Simulation summary

DFT-PBEsol run on V6RuPd (Pm-3), neutral Ru-on-V antisite, 32-atom cell, from the pure elements finished: defect formation energy = 0.02 eV
r2SCAN-L run on YRh2As2 (P4/nmm) finished: density of states within about 0.4 eV of the Fermi level = 0.552 states/eV per atom
DFT-r2SCAN run on Ba2AuSe (Cmcm), (100) surface, 11.3 Å film finished: work function = 2.36 eV
r2SCAN+rVV10 run on tungsten telluride (P-6m2), 2D sheet, 1 layer finished: cleavage energy = 0.32 J/m²
EV93 run on CdZn3Se3Te (R3m), gallium substituting for cadmium, 1 in 4 finished: calculated widest gap near the Fermi level = 1.167 eV, calculated gap between filled and empty levels = 0.000 eV
HSE03 run on aluminium selenide (Imm2) finished: calculated smallest direct gap = 2.289 eV [experiment: Al2Se3 (defect wurtzite, P63mc): band gap 3.1 eV (300 K)]
MACE-MPA-0 (machine-learned potential) run on Sr2Ir4SnSb3 (P-4m2), neutral Sr vacancy, 30-atom cell, from the pure elements finished: defect formation energy = 3.28 eV
DFT-HSE06 run on Cd8SeTe7 (Fmm2), antimony substituting for tellurium (site 1 of 3), 7.14% Sb finished: calculated widest gap near the Fermi level = 1.105 eV, calculated gap between filled and empty levels = 0.000 eV
MACE-MPA-0 (machine-learned potential) run on lithium orthothiophosphate (I-42m) finished: shear modulus (Hill average) = 14.06 GPa, Young's modulus (Hill average) = 36.60 GPa, elastic constant C11 = 52.86 GPa, elastic constant C12 = 19.15 GPa, elastic constant C13 = 25.83 GPa, elastic constant C33 = 33.85 GPa [experiment: Li3PS4 (amorphous): Young's modulus 23 GPa (75Li2S-25P2S5 glass, approximate, ultrasonic velocities)]
optPBE-vdW run on wolframite-type ScNbO4 (P2/c), Re substituting for Nb, 1 in 4 finished: calculated widest gap near the Fermi level = 2.180 eV, calculated gap between filled and empty levels = 0.202 eV [experiment: undoped ScNbO4 (monoclinic wolframite-type, P2/c): band gap 4.8 eV (powder, UV-vis diffuse reflectance)]
DFT-HSE06 run on Al5NAs3Sb (P1), silicon substituting for antimony, 1 in 4 (remark: doubtful) finished: net spin moment of the cell = 0.000 μB, largest spin moment on one atom = 0.000 μB
DFT-HSE06 run on AuCu5 (P-62m), (10-10) surface plane, 15.6 Å film (remark: doubtful) finished: density of states within about 0.2 eV of the Fermi level = 0.235 states/eV per atom